DFT results

## Ti2Nb3N5 (space group R-3m)
MACE-MPA-0 (machine-learned potential) results
lowest ω_opt(Γ) (< 0 if imaginary): 80.02 cm^-1

## RbPb2PBr2 (space group P-6m2), -1% biaxial strain in the (0001) plane
PET-MAD-S 1.6 (machine-learned potential) results
lowest ω_opt(Γ) (< 0 if imaginary): 33.86 cm^-1

## ordered In0.5Al0.5P0.5As0.5 (space group R3m), +2% biaxial strain parallel to (0001), zero out-of-plane strain
GGA-PBEsol results
lowest ω_opt(Γ) (< 0 if imaginary): 70.46 cm^-1

## ordered Cd0.75Zn0.25Te (space group P3m1)
PET-OMAD-S (machine-learned potential) results
lowest ω_opt(Γ) (< 0 if imaginary): 25.32 cm^-1

## ThBiSe (space group P4/nmm)
GGA-PBEsol results
lowest ω_opt(Γ) (< 0 if imaginary): 53.09 cm^-1

## Ge7Si (space group P3m1), +3% biaxial strain in the (0001) plane
PET-MAD-S 1.6 (machine-learned potential) results
lowest ω_opt(Γ) (< 0 if imaginary): 50.72 cm^-1

## Li3Zn (space group Fm-3m), in the unit cell of Li3Au
PW91 results
lowest ω_opt(Γ) (< 0 if imaginary): 186.0 cm^-1

## Be3CS (space group P3m1)
PBE+D3(BJ) results
lowest ω_opt(Γ) (< 0 if imaginary): 132.2 cm^-1
orientationally averaged electronic relative permittivity εr,∞: 8.531

## CsCl-type rubidium bromide (space group Pm-3m), under uniaxial strain of +2.25% in the [110] direction
SevenNet-l3i5+D3(BJ) (machine-learned potential) results
lowest ω_opt(Γ) (< 0 if imaginary): 64.27 cm^-1

## BiCuSeO (space group P4/nmm), external pressure of 2.5 GPa
DFT-LDA results
lowest ω_opt(Γ) (< 0 if imaginary): 58.01 cm^-1

## Nb2AgCu (space group P4mm)
DFT-LDA results
lowest ω_opt(Γ) (< 0 if imaginary): 129.8 cm^-1

## CdSiCl6, sheet
GGA-PBE results
lowest ω_opt(Γ) (< 0 if imaginary): 51.53 cm^-1

## orthorhombic ruthenium diboride, uniaxially strained by +2% along [001], zero transverse strain
r²SCAN results
lowest ω_opt(Γ) (< 0 if imaginary): 138.1 cm^-1

## Mn2SnMoO7 (space group Cm)
MACE-MPA-0 (machine-learned potential) results
remark: doubtful: it relaxed to a cell whose proportions differ from the given one's by over 8%
lowest ω_opt(Γ) (< 0 if imaginary): 60.18 cm^-1

## NiAs-type barium monoxide
GGA-PBE results
lowest ω_opt(Γ) (< 0 if imaginary): 74.53 cm^-1
orientationally averaged electronic relative permittivity εr,∞: 4.493
n∞ (orientational average): 2.120
signed birefringence (nε − nω): 0.057
measured: BaO (Fm-3m): electronic permittivity 3.83; BaO (rock-salt, Fm-3m): refractive index 1.98 (at 589 nm)

## NiAs-type nickel(II) telluride (space group P63/mmc)
r²SCAN results
lowest ω_opt(Γ) (< 0 if imaginary): 93.86 cm^-1

## ordered Si0.5Ge0.5 (space group Ama2), under uniaxial strain of -2% in the [010] direction
Tersoff (force field) results
lowest ω_opt(Γ) (< 0 if imaginary): 125.4 cm^-1

## Sn2Mg3As2O2 (space group I4/mmm)
MACE-MPA-0 (machine-learned potential) results
lowest ω_opt(Γ) (< 0 if imaginary): -182.4 cm^-1

## MnNiSeTe (space group P3m1)
PET-OMat-S (machine-learned potential) results
lowest ω_opt(Γ) (< 0 if imaginary): 96.02 cm^-1

## Ca2GeO4 (calcium orthogermanate) (space group Pbam)
MACE-MPA-0 (machine-learned potential) results
lowest ω_opt(Γ) (< 0 if imaginary): -46.18 cm^-1

## Cd2SeSO8 (space group Pm)
SevenNet-0 (machine-learned potential) results
lowest ω_opt(Γ) (< 0 if imaginary): 58.31 cm^-1

## CdMnTe2 (space group P3m1)
GGA-PBE results
remark: not the ground state
lowest ω_opt(Γ) (< 0 if imaginary): 30.62 cm^-1

## hcp palladium (space group P63/mmc), shear strain of +2.25% between the [1-100] and [0001] directions
MEAM (force field) results
lowest ω_opt(Γ) (< 0 if imaginary): 85.22 cm^-1

## CdCl2-type NiCl2 (space group R-3m)
MACE-MPA-0+D3(BJ) (machine-learned potential) results
lowest ω_opt(Γ) (< 0 if imaginary): 155.5 cm^-1